- ZrNbV2Ge2 (space group P4mm, #99): DFT (LDA) formation enthalpy -0.63 eV per atom
- CsRb3Tl2In2Te4 (space group Pm): DFT-HSE06 (remark: without LO-TO splitting) highest optical phonon frequency at Γ 124 cm^-1
- chalcopyrite MgSiP2 (space group I-42d), -2% uniaxial strain along [110]: BLYP theoretical lowest direct band-gap energy E_dir 1.809 eV; vs experiment: unstrained MgSiP2 (chalcopyrite, I-42d): band gap = 2.34 eV (UV-vis-NIR transmittance)
- LaTlSe2 (space group R-3m, #166), same cell size and shape as SmTlSe2: DFT-HSE06 theoretical E_gap 1.88 eV
- V3C4 (space group Immm): DFT-r2SCAN volume per atom 8.0 Å³ per atom
- Ta3AuZn2 (space group P4/mmm, #123): SCAN (remark: doubtful: it includes the strain energy of another functional's geometry) formation enthalpy -0.10 eV per atom
- MgHfCoGa (space group F-43m): DFT-r2SCAN (remark: doubtful: a missing or small moment may come from starting with too little spin, or none; without LO-TO splitting) highest optical phonon frequency at Γ 293 cm^-1
- CuAl2BiSe2 (space group I-4m2, #119): mBJ effective mass of electrons 0.11 mₑ
- Fr2AsOCl4F (space group I4mm): DFT-r2SCAN (remark: doubtful: two programs disagree under PBEsol) effective mass of electrons 0.88 mₑ
- V8NiPd2Pt (space group C2/m, #12): PET-OMat-S (machine-learned potential) Hill shear modulus 60.58 GPa, Hill-averaged Young's modulus 164.8 GPa, Γ-point frequency of the computational cell's topmost phonon branch 299.8 cm^-1, mixing energy relative to V4NiPd and V4PdPt in the Cmmm structure 5.511 meV atom⁻¹, ν_H 0.360, longitudinal sound velocity v_l (polycrystalline) 5.590 km s⁻¹
- Sc2GeS (space group P63/mmc, #194): DFT-PBEsol B_0 88 GPa
- CdAl4As4Te (space group R3m): DFT-PBEsol B_0 64 GPa
- ordered Mg0.4Zn0.6O (space group Imm2, #44): DFT-PBEsol harmonic average of the effective mass of holes over crystal directions 1.207 mₑ, Hill shear modulus 41.72 GPa, Hill-averaged Young's modulus 113.4 GPa, ν_H 0.359, longitudinal sound velocity v_l (polycrystalline) 6.442 km s⁻¹, shear sound speed (polycrystalline) 3.024 km s⁻¹
- PtS (space group P42/m): SevenNet-l3i5 (machine-learned potential) volume per atom 17.5 Å³ per atom; vs experiment: PtS (P42/mmc): volume = 18.36 Å³/atom (diffraction)
- AlLa2Y (space group P4mm, #99): TPSS (remark: doubtful: it includes the strain energy of another functional's geometry) formation enthalpy -0.17 eV per atom
- Zr3S3Se2Te (space group P3m1, #156): DFT (LDA) (remark: without LO-TO splitting) highest optical phonon frequency at Γ 335 cm^-1
- ordered K0.5Na0.5CaBr3 (space group R3, #146): MACE-MPA-0+D3(BJ) (machine-learned potential) volume per atom 32.6 Å³ per atom
- SnPbCl2I2 (space group P-1, #2): rVV10 (remark: without LO-TO splitting) highest optical phonon frequency at Γ 187 cm^-1
- Tl3BiS4 (space group I4/mmm, #139): DFT-HSE06 volume per atom 25.5 Å³ per atom
- CuV2O6 (space group P-1), -1% uniaxial strain along [001]: HSEsol net magnetic moment μ 0.11 μB per atom
- Mo5Ru3 (space group P4/mmm), on the lattice of Ta5Ru3: DFT-PBEsol theoretical E_gap 0.00 eV
- TaPd (space group P4/nmm, #129), biaxially strained by -3% in the (001) plane: r2SCAN+rVV10 theoretical E_gap 0.00 eV
- Nb3Ru4Cu (space group I4/mmm, #139), biaxially strained by -2.4% in the (001) plane: DFT-PBEsol lowest optical phonon frequency at Γ (imaginary shown as negative) 105.7 cm^-1
- Ag2InBS4 (space group I-4, #82), biaxially strained by +3% in the (001) plane: WC theoretical E_gap 0.96 eV
- Zn2Si (space group R-3m): DFT-HSE06 electronic density of states near the Fermi level (within about 0.2 eV) 0.260 states/eV per atom
- BaCaBiSbO6 (space group R3, #146): DFT-HSE06 formation enthalpy -2.07 eV per atom
- ordered Mg0.25Zn0.75Se0.5Te0.5 (space group P3m1, #156), biaxially strained by -3.6% in the (0001) plane: DFT-r2SCAN energy relative to the unstrained structure 23.28 meV atom⁻¹, mean in-plane stress σ_∥ (positive = tensile) -4.090 GPa
- GaAl2BAs4 (space group R3m): DFT (LDA) theoretical lowest direct band-gap energy E_dir 0.304 eV
- PdAl4Si (space group I41/amd, #141): DFT-r2SCAN volume per atom 17.4 Å³ per atom
- YTaGe (space group P4/nmm, #129): PET-OMat-S (machine-learned potential) Hill shear modulus 31.24 GPa, Hill-averaged Young's modulus 84.69 GPa, elastic constant C11 121.9 GPa, elastic constant C12 117.6 GPa, elastic constant C13 58.10 GPa, elastic constant C33 168.7 GPa
- BaPdZn3 (space group I4mm): vdW-DF electronic density of states near the Fermi level (within about 0.2 eV) 0.502 states/eV per atom
- GeS2 (space group P42/nmc, #137): PET-MAD-S 1.6+D3(BJ) (machine-learned potential) ΔE (vs. I-42d phase) 21.68 meV atom⁻¹